In experiments on Sn (I41/amd), the resistivity is 9.9 μΩ cm (β, single crystal, in the basal plane, 298 K), the resistivity is 13.3 μΩ cm (tetragonal, along c, 298 K) and the electron–phonon coupling constant is 0.6 (by McMillan's formula, inverted McMillan formula from Tc and the Debye temperature). When white tin (tin) is calculated with PBEsol, the basal-plane ρe-ph at 300 K is 8.561 micro-ohm cm, the phonon-limited electrical resistivity ρc at 300 K is 13.73 micro-ohm cm, the λ is 0.768 and the conduction-electron mean free path at 300 K is 9.135 nm.
We ran r2SCAN on RhMoZrHf in P4mm, no. 99 and found that its basal-plane ρe-ph at 300 K is 25.54 micro-ohm cm, its phonon-limited electrical resistivity ρc at 300 K is 28.71 micro-ohm cm, its λ is 0.493 and its conduction-electron mean free path at 300 K is 5.540 nm.
When RuZn3 in P6_3/mmc, no. 194 is calculated with r2SCAN, the basal-plane ρe-ph at 300 K is 36.38 micro-ohm cm, the phonon-limited electrical resistivity ρc at 300 K is 14.76 micro-ohm cm, the λ is 0.523 and the conduction-electron mean free path at 300 K is 6.647 nm.
When Hf2GaN in R3m (at 5 GPa) is calculated with PBEsol, the basal-plane ρe-ph at 300 K is 17.18 micro-ohm cm, the phonon-limited electrical resistivity ρc at 300 K is 32.14 micro-ohm cm, the λ is 0.327 and the conduction-electron mean free path at 300 K is 8.078 nm.
Experiment gives V2CGe (P63/mmc) at ambient pressure a resistivity of 36 μΩ cm (300 K) and a resistivity of 21 μΩ cm (295 K). When V2CGe in P6_3/mmc, no. 194 (at 9 GPa) is calculated with r2SCAN, the basal-plane ρe-ph at 300 K is 23.88 micro-ohm cm, the phonon-limited electrical resistivity ρc at 300 K is 22.86 micro-ohm cm, the λ is 0.415 and the conduction-electron mean free path at 300 K is 5.598 nm.
When HfTi3CN3 in I4mm, no. 107 is calculated with r2SCAN, the basal-plane ρe-ph at 300 K is 16.66 micro-ohm cm, the phonon-limited electrical resistivity ρc at 300 K is 37.91 micro-ohm cm, the λ is 0.600 and the conduction-electron mean free path at 300 K is 4.816 nm.
We ran PBEsol on ZrScY in I4mm, no. 107 (remark: doubtful) and found that its basal-plane ρe-ph at 300 K is 92.20 micro-ohm cm, its phonon-limited electrical resistivity ρc at 300 K is 150.9 micro-ohm cm, its λ is 1.356 and its conduction-electron mean free path at 300 K is 1.405 nm.
When Zr3C2As in P6_3/mmc, no. 194 is calculated with r2SCAN, the basal-plane ρe-ph at 300 K is 20.68 micro-ohm cm, the phonon-limited electrical resistivity ρc at 300 K is 90.79 micro-ohm cm, the λ is 0.416 and the conduction-electron mean free path at 300 K is 6.315 nm.